First-principles data

1. zinc-blende gallium mononitride, interstitial cobalt: the study of a defect in DD-RSH-CAM (with r²SCAN's lattice and size correction) distance of the deepest charge transition level from the closer band edge, calculated with DD-RSH-CAM 0.57 eV
2. tetragonal Be2TeSe in No. 122: r²SCAN with spin-orbit coupling overall proportion of VBM spin polarization along one axis from r2SCAN 50 %, CBM spin splitting (r2SCAN) 0.000 meV, coefficient of the k-linear term in the conduction-band-edge spin splitting calculated with r2SCAN 0.00 eV Å, proportion of Rashba-type spin texture at the CB edge calculated with r²SCAN 0.00 %, r2SCAN VBM valley splitting 0.000 meV
3. tetragonal Sr2NiWO6 (strontium nickel tungstate) in No. 87, (112) face: r²SCAN+U+rVV10 surface energy per unit area 1.47 J/m2
4. orthorhombic Ba3In2Sb4 in No. 58, interstitial hydrogen: r²SCAN+rVV10, against HSE06's band edges distance of the deepest charge transition level from the closer band edge 0.11 eV, donor transition level below the conduction band minimum 0.11 eV, acceptor transition level relative to the valence band maximum 0.36 eV, defect formation energy of interstitial hydrogen in the +1 charge state for EF at the top of the valence band 0.96 eV
5. orthorhombic YbMgAu in No. 62: r²SCAN cell volume per atom 22.7 A^3/atom; vs experiment: volume 23.21 Å³/atom (diffraction)
6. tetragonal In3AlAs4 in No. 121: HSE06 bulk modulus K at the HSE06 level 62 GPa, G_HSE06 33 GPa, HSE06 Young's modulus 84 GPa
7. triclinic Ba2Ti11O24 in No. 1: r²SCAN D_calc 4.37 g/cm^3, formation energy ΔEcp relative to the most competing phases 29 meV per atom, E_coh per atom 6.68 eV/atom
8. trigonal Ba8Bi15PO48 in No. 149, gap: HSE06, wavelength: 589, thickness: 500: r²SCAN with spin-orbit coupling, by independent particles and with the shift to HSE06's gap difference in optical absorption threshold between polarizations including spin-orbit interaction 0.16 eV, optical absorption coefficient at 589 nm including spin-orbit coupling 0 per μm, maximum theoretical photovoltaic efficiency of a 500 nm thick absorber layer including spin-orbit coupling 3.5 %, electronic part of the relative permittivity at the IPA level with spin-orbit effects 4.00
9. ε-silver vanadium oxide, neutral oxygen vacancy, O-rich regime: r²SCAN+rVV10 formation enthalpy 1.74 eV
10. tetragonal Sr3W2N6 in No. 139: r²SCAN+rVV10 formation energy -1.12 eV/atom
11. cubic germanium(II) telluride: HSE06 calculated minimum direct energy gap 0.42 eV
12. monoclinic CaGaF5 in No. 15: r²SCAN D_calc 3.47 g/cm^3, formation energy ΔEcp relative to the most competing phases -2 meV per atom, E_coh per atom 4.78 eV/atom
13. cubic ErNi4In in No. 216, interstitial carbon: r²SCAN (remark: 4f moments left out) single-atom carbon binding energy in the host -1.13 eV, relaxation volume of one C interstitial 14.0 Å³, change in total cell magnetisation on addition of one carbon atom 0.00 Bohr magnetons
14. titanite-type CaSi2O5: r²SCAN+rVV10 elongation of the equilibrium crystal shape 1.06, flatness of the equilibrium crystal shape 1.72, dominant facet family's share of the equilibrium crystal shape (ECS) area 36 %, ⟨γ⟩_Wulff 1.17 J/m2, formation energy at a particle size of 5 nm -3.086 eV/atom, degree of sphericity of the equilibrium crystal habit 0.875
15. BaCuZn2 in Cmcm, (021) surface: r²SCAN surface energy per unit area 0.79 J/m2
16. tetragonal Sr3Ge2O7 in No. 139: r²SCAN bulk modulus B0 152 GPa